We ran DFT (r2SCAN) on Co16PtSi15 (Fm-3m) and found that its site magnetic moment (max.) is 0.90 μ_B, its saturation magnetic polarisation Js is 0.44 T and its Fermi-level spin polarization magnitude is 26 %.
We ran r2SCAN+U on Mo15 O48 Ta1 Y16(10-1) (P-1, no. 2) and found that its specific surface energy is 1.42 J/m^2.
We ran DFT (r2SCAN) on Mg1 Pd5 Sb1(001) (P4/mmm, no. 123) and found that its specific surface energy is 1.38 J/m^2.
We ran DFT (r2SCAN) on Cu2 N1 Zr4 (Fd-3m, no. 227) and found that its density ρ is 7.25 g cm⁻³, its energy relative to competing phases is -1 meV/atom, its cohesive energy per atom is 5.77 eV atom⁻¹ and its total DOS at the Fermi energy is 0.68 per eV per atom.
We ran DD-r2SCANH with spin-orbit coupling on Ba3 C3 Ir1 N3 (P6_3/m, no. 176) and found that its DD-r²SCANH Eg(min. direct) − Eg(fundamental) is 0.60 eV.
We ran DFT (r2SCAN) on Pd3 Tl1 (Pm-3m, no. 221) and found that its calculated electronic band gap is 0.00 eV.
When RbScSe2 (R-3m) is calculated with hybrid DFT (HSE06), the calculated minimum direct band gap is 3.12 eV.
When MgPd5Hg2 (I4/mmm) is calculated with DFT (r2SCAN), the cell volume per atom is 16.3 A^3/atom.
When Ag2 O11 Ta4 (R-3c, no. 167) is calculated with hybrid DFT (HSE06), the calculated minimum direct band gap is 4.22 eV, the density ρ is 9.00 g cm⁻³ and the energy relative to competing phases is -18 meV/atom. In the lab, it shows a band gap of 3.9 eV (powder).
When Ga1 Mg2 N4 P1 (Pmn2_1, no. 31) is calculated with DFT (r2SCAN), the cell volume per atom is 11.0 A^3/atom.
We ran DFT (r2SCAN) on Ca2 Ni1 O6 Te1 (P2_1/c, no. 14) and found that its density ρ is 5.20 g cm⁻³, its energy relative to competing phases is -12 meV/atom and its cohesive energy per atom is 4.96 eV atom⁻¹.
When ordered MgSe0.2S0.8 (R-3m, no. 166) is calculated with r2SCAN+rVV10, the Eb (hydrogenic donor) is 28.1 meV, the effective donor Bohr radius aD is 17.4 angstrom and the static dielectric constant for point-charge screening is 14.5.
When Hf5 N6 Ti1 (P-3m1, no. 164) is calculated with DFT (r2SCAN), the enthalpy of formation is -1.82 eV atom⁻¹.
We ran r2SCAN+rVV10 on a neutral Te monovacancy (VTe) in α-germanium telluride (Te-rich) and found that its formation enthalpy is 2.17 eV.
When As16S17 (P1) is calculated with hybrid DFT (HSE06), the calculated electronic band gap is 3.02 eV.
When substitutional Ti on the Si site (TiSi) in SrSiO3 (strontium metasilicate) (Pm-3m, no. 221) is calculated with r2SCAN, against HSE06's band edges, the donor CTL below the CB minimum is 4.38 eV, the acceptor level above the VBM is 4.05 eV and the min(ET − EV, EC − ET) for the deepest defect level is 0.66 eV.
When Ba1 F1 P1 Zn1 (P4/nmm, no. 129) is calculated with hybrid DFT (HSE06), the net spin moment is 0.00 Bohr magnetons per atom.
When K1 Nb1 Nd2 O6 (P2_1/c, no. 14) is calculated with DFT (r2SCAN) (remark: 4f moments left out), the net spin moment is 0.00 Bohr magnetons per atom.
We ran DFT (r2SCAN) on K1 Pt4 Si4(100) (I422, no. 97) and found that its electron work function is 3.18 eV.
When tetragonal ZrOS (P4/nmm) is calculated with DFT (r2SCAN), the bulk modulus K is 179 GPa.
We ran DFT (r2SCAN) on Ca1 Rh2 Sn4 (Pnma, no. 62) and found that its net spin moment is 0.00 Bohr magnetons per atom.
When F14 Nb2 Se1(011) (P2_1/c, no. 14) is calculated with r2SCAN+rVV10, the specific surface energy is 0.17 J/m^2.
When Ca1 Cu2 Si2(112) (I4/mmm, no. 139) is calculated with the study of adsorption in BEEF-vdW (on RPBE's structures), the BEEF-vdW uncertainty in the adsorption energy of COOH is 0.22 eV, the BEEF-vdW ensemble uncertainty in the adsorption energy difference between COOH and HCOO is 0.11 eV and the BEEF-vdW uncertainty in the adsorption energy of HCOO is 0.29 eV.
When Fe1 Sc3 Si3 (C2/m, no. 12) is calculated with DFT (r2SCAN), the cell volume per atom is 16.9 A^3/atom.
We ran DFT (r2SCAN) on As2 La1 Li3 (P-3m1, no. 164) and found that its modulus of rigidity (G) is 42 GPa and its modulus of elasticity in tension is 100 GPa.
We ran DFT (r2SCAN) on La2Pd2Al (C2/c) and found that its net spin moment is 0.00 Bohr magnetons per atom.
We ran DFT (PBEsol) on Ca2Ni3Rh (R-3m) and found that its cell volume per atom is 15.3 A^3/atom.
We ran DFT (r2SCAN) on a Li interstitial (Li_i) in Be3 O4 Zn1 (I-42m, no. 121) and found that its net spin moment change of the simulation cell after inserting one lithium atom is 0.00 μ_B.
We ran PET-MAD, on structures that it relaxed and DFT didn't on the (110) surface of Ta3Ge (P42/n) (remark: on (110), next to Ta) and found that its dissociation barrier of adsorbed H2 (MLIP, on MLIP-relaxed structures) is 0.07 eV, its energy of the H2 dissociation transition state, optimised and evaluated with a machine-learned interatomic potential is -0.34 eV and its dissociative adsorption energy of H2 with fragments on neighboring sites, relaxed and evaluated with a machine-learned potential is -1.74 eV.
We ran r2SCAN+rVV10 on ZrB (R-3m) and found that its density ρ is 6.13 g cm⁻³, its energy relative to competing phases is 40 meV/atom, its cohesive energy per atom is 6.91 eV atom⁻¹ and its total DOS at the Fermi energy is 0.30 per eV per atom. Experiment gives ZrB (cubic, Fm-3m) a density of 6.7 g/cm³ (theoretical density).
We ran DFT (r2SCAN) on C5 Nb1 Zr4 (I4/mmm, no. 139) and found that its density ρ is 6.78 g cm⁻³, its energy relative to competing phases is 17 meV/atom, its cohesive energy per atom is 7.66 eV atom⁻¹ and its total DOS at the Fermi energy is 0.21 per eV per atom.
When anatase titanium dioxide (I4_1/amd, no. 141) is calculated with DFT (r2SCAN), the enthalpy of formation is -3.33 eV atom⁻¹. In the lab, TiO2 (I41/amd) shows a formation enthalpy of -939.7 kJ/mol (anatase, 298 K).